Simulation summary

* Fe5Co3 [Imm2]: DFT-r2SCAN V/N 11.4 Å^3/atom
* Sc2TaRh5B2 [P4/mbm]: DFT-r2SCAN V/N 13.7 Å^3/atom
* MnSbTe [No. 156]: r2SCAN+rVV10 V/N 25.1 Å^3/atom
* LiNpN2 [I41/amd]: DFT-r2SCAN V/N 13.0 Å^3/atom
* RuOF [No. 14]: DFT-r2SCAN V/N 11.0 Å^3/atom
* Li2AgPbCl6 [C2/c]: r2SCAN+rVV10 V/N 23.0 Å^3/atom
* AuPtPdV [No. 99]: DFT-r2SCAN V/N 15.4 Å^3/atom
* BiIn2Pd2 [No. 127]: DFT-r2SCAN V/N 20.4 Å^3/atom
* MoO3 [No. 173]: DFT-r2SCAN V/N 12.2 Å^3/atom [lab value: MoO3 (Pnma): volume 12.69 Å³/atom (diffraction)]
* SnIn4Zn [No. 14]: DFT-r2SCAN V/N 25.5 Å^3/atom
* C5H9Br4FeN2 [No. 4]: r2SCAN+rVV10 V/N 14.5 Å^3/atom [lab value: volume 15.59 Å³/atom (300 K, diffraction)]
* Mg6IrIn2 [Immm]: DFT-r2SCAN V/N 21.4 Å^3/atom
* RhNb2Ta [No. 40]: DFT-r2SCAN V/N 17.0 Å^3/atom
* C20H14N2 [No. 4]: r2SCAN+rVV10 V/N 9.5 Å^3/atom
* Ga4IrRuSc2 [No. 38]: DFT-r2SCAN V/N 16.6 Å^3/atom
* U3Tl2Te6 [No. 12]: r2SCAN+rVV10 V/N 37.5 Å^3/atom
* AuNi4Y2Ge3 [No. 115]: DFT-r2SCAN V/N 16.2 Å^3/atom
* SnZn2Rh3 [No. 164]: DFT-r2SCAN V/N 14.4 Å^3/atom
* CdBF4I [No. 12]: r2SCAN+rVV10 V/N 18.5 Å^3/atom
* ScYAs2 [No. 166]: DFT-r2SCAN V/N 22.6 Å^3/atom
* InSnSbS [R3m]: r2SCAN+rVV10 V/N 30.1 Å^3/atom
* Sr2GeSbAs [No. 11]: r2SCAN+rVV10 V/N 31.5 Å^3/atom
* TiTcCoSn [F-43m]: DFT-r2SCAN V/N 14.7 Å^3/atom
* Rh5Co [No. 10]: DFT-r2SCAN V/N 13.4 Å^3/atom
* InFeF6 [No. 163]: r2SCAN+U V/N 13.1 Å^3/atom
* NaEuC2O6 [No. 26]: DFT-r2SCAN V/N 11.4 Å^3/atom
* CoAcIO6 [No. 149]: DFT-r2SCAN V/N 14.2 Å^3/atom
* AlNi2Sc8 [No. 12]: DFT-r2SCAN V/N 21.1 Å^3/atom
* Zn3Rh4La2 [No. 64]: DFT-r2SCAN V/N 17.9 Å^3/atom
* NiCu6GeS8 [No. 216]: DFT-r2SCAN V/N 17.5 Å^3/atom
* InRh2Nb2Sb [No. 122]: DFT-r2SCAN V/N 19.5 Å^3/atom
* RhCr5 [No. 123]: DFT-r2SCAN V/N 13.2 Å^3/atom